At the GGA-PBEsol level, LaYScAlO6 in R3 (-1.5% uniaxial strain along [11-20]) (remark: doubtful) shows a hole mass (harmonic mean over directions) of 1.802 m_e.
At the r²SCAN level, AlAgMo2O8 in P-3m1 (on the lattice of ScAgMo2O8) (remark: doubtful) shows a hole mass (harmonic mean over directions) of 6.663 m_e.
According to GGA-PBEsol, rhombohedral In₄GaAs₄Bi in No. 160 has a volume of 28.9 Å³/atom.
At the GGA-PBEsol level, tetragonal FeCo₂Sn in No. 123 shows a lowest optical phonon at the zone centre (negative if imaginary) of 113.4 cm⁻¹.
When BaCu2SnS4 (trigonal, P31) is measured, the density is 4.582 g/cm³ (X-ray density from lattice parameters). According to HSE, orthorhombic BaCu₂SnS₄ in No. 23 has a lattice constant a of 6.382 Å, a lattice constant b of 7.472 Å, a lattice constant c of 8.207 Å, a density of 4.340 g/cm³, a mean distance to the nearest neighbour of 2.360 Å and a shortest distance from Ba to its first shell of neighbours of 3.314 Å.
According to HSE, hexagonal RbNaSc₂S₄ in No. 187 has a volume of 22.3 Å³/atom.
At the r²SCAN level, trigonal Nb₃Co₂RuSi₃ in No. 156 shows a formation energy of -0.28 eV/atom.
At the HSE03 level, tetragonal YTiZrIr₂ in No. 119 shows a theoretical band gap of 0.00 eV.
Experiment gives TiCo (Pm-3m) a bulk modulus of 154 GPa. According to EAM (force field), CsCl-type TiCo has a bulk modulus of 129 GPa.
Experiment gives unstrained Sr2Nb2O7 (layered perovskite, Cmc21) a band gap of 3.9 eV. At the HSE level, orthorhombic Sr₂Nb₂O₇ in No. 36 (under uniaxial strain of -3% in the [100] direction) shows a theoretical smallest direct gap of 4.774 eV.
According to MN12-L, rhombohedral Y₂Ru₃Cu in No. 166 (+3.6% isotropic strain within the (0001) plane) has a density of states within about 0.2 eV of the Fermi level of 1.079 states/eV per atom.
In experiments on ZrO2 (phase not stated), the band gap is 5.8 eV. According to HSE06@PBE, orthorhombic ZrO₂ in No. 61 has a theoretical band gap of 5.79 eV.
At the MACE-MPA-0 (machine-learned potential) level, hexagonal Hf₄CdC₂As in No. 187 shows a formation energy of -0.80 eV/atom.
At the HSE12 level, Ta7Ru in I4/mmm shows a theoretical band gap of 0.00 eV.
At the PET-OMAD-S (machine-learned potential) level, tetragonal Rb₂O₈IBr in No. 119 (at 10 GPa) shows a volume of 15.4 Å³/atom.
According to rVV10, rhombohedral ReB₃ in No. 166 has a density of states within about 0.2 eV of the Fermi level of 0.333 states/eV per atom.
According to mBEEF, Ba6SiGeO2 in I-42m (+1.5% uniaxial strain along [110]) has a theoretical smallest direct gap of 0.419 eV.
At the r²SCAN level, BaAg2IrF8 in P2/m (+1.5% biaxial strain in the (100) plane) shows a volume of 15.6 Å³/atom.
At the r2SCAN+D3(BJ) level, trigonal HgO in No. 154 (-1.5% isotropic strain within the (10-10) plane) (remark: doubtful) shows a hole mass (harmonic mean over directions) of 1.440 m_e.
According to GGA-PBEsol, monoclinic Sn₃Ge₂Si₇ in No. 8 (under uniaxial strain of +1.2% in the [001] direction) has a volume of 23.7 Å³/atom.
According to GGA-PBEsol, orthorhombic Rb₂PdS₂ in No. 36 (remark: doubtful) has a hole mass (harmonic mean over directions) of 1.725 m_e.
According to r2SCAN+rVV10, SiSb4Se7 in P-3m1 has a formation energy of -0.21 eV/atom.
According to MS1, orthorhombic Be₂Ag₄SiGeTe₈ in No. 38 has a volume of 28.1 Å³/atom.
According to r²SCAN, hexagonal AgZr₃C₂ in No. 194 has a volume of 16.0 Å³/atom.